How well do first-principles methods describe fcc Ni?

Debye temperature. Calculations give 470 K with BEEF-vdW, 478 K with PW91, 477.2 K with rVV10, 527.4 K with DFT (LDA), 477.4 K with RPBE, 506 K with vdW-DF-cx, 517.5 K with DFT-PBEsol, 421 K with vdW-DF2, 517 K with AM05, 486 K with DFT-PBE, 459 K with SevenNet-0 (machine-learned potential), 465.9 K with SevenNet-l3i5 (machine-learned potential), 515.4 K with DFT (r2SCAN) and 463.4 K with EAM (force field). In the lab it is 390 K (fcc) and 450 K (fcc).

Volume. Calculations give 10.36 Å³/atom with HSEsol, 11.18 Å³/atom with LAK, 10.88 Å³/atom with DFT-PBE, 10.89 Å³/atom with PW91, 10.38 Å³/atom with DFT-PBEsol, 10.83 Å³/atom with SevenNet-l3i5 (machine-learned potential), 10.36 Å³/atom with r2SCAN+D3, 10.5 Å³/atom with PBEsol, at 300 K with vibrations, on the crystal relaxed again in that, 10.81 Å³/atom with hybrid DFT (HSE06), 11.8 Å³/atom with vdW-DF2, 10.8 Å³/atom with PBE0, 10.75 Å³/atom with CHGNet 0.3.0 (machine-learned potential), 10.77 Å³/atom with PET-OMat-S (machine-learned potential) and 10.52 Å³/atom with DFT (r2SCAN). Measurements give 10.94 Å³/atom (293 K, diffraction) and 10.94 Å³/atom (diffraction).

Net moment. Calculations give 0.728 μB/atom with DFT (r2SCAN), 0.63 μB/atom with BLYP, 0.711 μB/atom with rSCAN, 0.625 μB/atom with PW91, 0.93 μB/atom with PBE0, 0.636 μB/atom with DFT-PBE, 0.64 μB/atom with vdW-DF3-opt2, 0.789 μB/atom with LAK, 0.733 μB/atom with r2SCAN+rVV10, 0.74 μB/atom with r2SCAN+D4, 0.604 μB/atom with optB88-vdW, 0.662 μB/atom with PBE+D2, 0.605 μB/atom with DFT (LDA) and 0.92 μB/atom with hybrid DFT (HSE06). Measurements give 0.6 μB (saturation moment per atom, bulk), 0.616 μB (saturation moment per atom, near 0 K) and 0.61 μB (saturation moment per atom, fcc).

Poisson's ratio. Calculations give 0.307 with DFT (LDA), 0.285 with RPBE, 0.293 with DFT-PBE, 0.296 with rVV10, 0.288 with r2SCAN+D4, 0.297 with rev-vdW-DF2, 0.292 with AM05, 0.295 with EAM (force field), 0.289 with DFT (r2SCAN), 0.289 with BEEF-vdW, 0.296 with DFT-PBEsol, 0.308 with MACE-MPA-0 (machine-learned potential), 0.299 with PW91 and 0.298 with optB86b-vdW. Experiment gives 0.306 (isotropic, unmagnetised) and 0.31 (293 K).

Grüneisen parameter at 300 K. Calculations give 1.87 with DFT (r2SCAN). Experiment gives 1.88 (fcc).